{"compound": "cubic Sb2O3", "space_group": "Fd-3m", "method": "LDA", "lattice constant a [angstrom]": 10.839, "measured": "a = 11.152 Å (senarmontite, cubic, 299 K)"}
{"compound": "orthorhombic RhGe", "space_group": "Pnma", "method": "MS2", "lattice constant a [angstrom]": 5.658, "unit-cell parameter b [angstrom]": 3.222, "unit-cell parameter c [angstrom]": 6.460, "measured": "a = 5.704, b = 3.215, c = 6.504 Å (orthorhombic MnP-type, Pnma setting, single crystal X-ray diffraction, on the paper's own axes)"}
{"compound": "monoclinic Tl3CuNb2Se12", "space_group": "P21/c", "method": "optB86b-vdW", "lattice constant a [angstrom]": 9.568, "unit-cell parameter b [angstrom]": 13.262, "unit-cell parameter c [angstrom]": 16.934, "∠(a, c) [deg]": 117.86}
{"compound": "cubic Cu3N", "space_group": "Pm-3m", "method": "PBEsol", "lattice constant a [angstrom]": 3.770, "measured": "a = 3.81 Å (D0_9)"}